Simulation summary

r2SCAN gives Sr2TiRuO6 (Fm-3m) (remark: doubtful: the cell and its end members may not have kept one structure) a ΔE_mix vs. Pm-3m SrTiO3 and Pm-3m SrRuO3 of -27.00 meV/atom.
LDA gives ScZn2SbS6 (R3) a hole eff. mass (directional harmonic avg.) of 0.802 m0.
r2SCAN predicts that BaPd2Zn (R-3m) has a density of 7.376 g/cm3, an avg. NN distance rNN of 2.759 Å, a lattice constant a of 4.449 Å and an average distance from the Zn site to its 6 nearest neighbors of 2.612 Å.
As measured, ScCuO2 (R-3m) has an optical gap of 3.88 eV (3-layer polytype, powder, UV-vis absorption spectra). HSE03 gives delafossite ScCuO2 (R-3m) a computed energy band gap of 3.41 eV.
r2SCAN predicts that Y3Ru2Ni (P4/mmm) (biaxially strained by +2% in the (110) plane, cell otherwise fixed) has a softest optical mode frequency at q = 0 (negative if unstable) of 59.95 1/cm.
r2SCAN+SOC predicts that ordered Ga0.5Al0.5BP2 (Pm) has a hole eff. mass (directional harmonic avg.) of 0.299 m0.
HSE06 predicts that LaScPt2Zn (I-4m2) has an average volume per atom of 21.0 Å³/atom.
CHGNet 0.3.0 (machine-learned potential) gives Sr2CoO3 (Immm) (remark: without LO-TO splitting) a highest-frequency Γ mode without LO–TO splitting of 397 1/cm.
PET-MAD-S 1.6 (machine-learned potential) gives Ti4RuPtSi4 (C2/m) a modulus of rigidity (Hill average) of 84.40 GPa, a polycrystalline Young's modulus (Hill) of 215.6 GPa, a maximum phonon frequency at Γ (simulation cell) of 482.2 1/cm, a ΔE_mix vs. Immm Ti2RuSi2 and Immm Ti2PtSi2 of -7.832 meV/atom, a polycrystalline Poisson's ratio ν (Hill average) of 0.277 and a speed of sound (longitudinal, polycrystalline) of 6.368 km s⁻¹.
HSE06 gives NiPtAg2O4 (P2/m) (under uniaxial strain of +3% in the [010] direction) a maximum first-shell bond length around nickel of 1.915 Å and an average transverse strain of -0.661 %.
HISS gives ordered Ge0.8Si0.2 (I4/mmm) an average volume per atom of 18.6 Å³/atom.
PBEsol predicts that Mg2LaZnHg (Cmcm) has a N(E) within ~0.4 eV of EF of 0.749 states/eV per atom and a maximum phonon frequency at Γ (simulation cell) of 265.7 1/cm.
SevenNet-l3i5 (machine-learned potential) gives CuZnGe (F-43m) a modulus of rigidity (Hill average) of 14.08 GPa, a polycrystalline Young's modulus (Hill) of 40.01 GPa, a C11 of 94.49 GPa, a C12 of 79.92 GPa, a C44 of 21.83 GPa and a polycrystalline Poisson's ratio ν (Hill average) of 0.421.
HSEsol predicts that NbGa (Cmcm) has a computed energy band gap of 0.00 eV.
HSE06 predicts that AgAu5Zn4 (C2/m) has a formation energy from the elements of -0.19 eV per atom.
PBEsol+U gives Cs2MoOBr5 (I4mm) a net spin moment of 0.11 μB per atom.